| Compound | Space group | Case | Method | Remark | Result | expt. |
|---|---|---|---|---|---|---|
| Ag4Co | Ibam, No. 72 | uniaxial [100] strain of +1.5%, laterally clamped | PET-OMat-S (machine-learned potential) | - | elastic strain energy 1.173 meV per atom; axial stress under uniaxial loading (tensile positive) 1.461 GPa | - |
| SnPbSi4CGe5 | R3, No. 146 | - | HSE | - | mean density of states in a window of roughly ±0.4 eV centred on EF 0.076 states/eV per atom | - |
| defect chalcopyrite cadmium aluminum selenide | - | - | HSE06@PBE | - | computed band gap Eg 3.0 eV | band gap = 3.08 eV (13 K, optical energy gap) |
| C14H10 | P21 | at 1 GPa | rVV10 | without LO-TO splitting | highest-frequency Γ mode without LO–TO splitting 3142 1/cm | C14H10 (P21) at ambient pressure: highest zone-centre phonon = 3088 cm⁻¹ (295 K, Raman scattering) |